Task: estimate the Meep, on r²SCAN result for Sc4Bi3Se [R-3m].
Answer: wire-grid extinction ratio at 248 nm 29.4 dB and wire-grid transmittance at 248 nm 45 %

Task: estimate the DFT-r2SCAN result for Sc3Mg4Al [Im-3m].
Answer: calculated band gap 0.00 eV

Q: What does DFT-r2SCAN give for CsGdCdSe3 [Cmcm]?
A: The volume is 32.5 Å³ per atom.
As measured, it has a volume of 31.48 Å³/atom (153 K, diffraction).

Task: estimate the DFT-r2SCAN result for YCu6O8Cl [Fm-3m].
Answer: shear modulus 55 GPa and Young's modulus 147 GPa